Calculated properties

## InPbGaF6 (P312, No. 149)
PBEsol results
energy of formation: -2.26 eV/atom

## ordered PuSe0.25S0.75 (Pm-3m, No. 221), ε_biax = +2.4% in the (001) plane
PBEsol results
remark: doubtful
energy relative to the unstrained cell: 16.77 meV/atom

## W2CoNiSi2 (R-3m, No. 166)
MS-PBEl results
remark: doubtful: it includes the strain energy of another functional's geometry
energy of formation: 0.22 eV/atom

## rock-salt YN (Fm-3m)
HSE06 results
volume: 14.5 Å³/atom
observed: volume 14.65 Å³/atom (diffraction)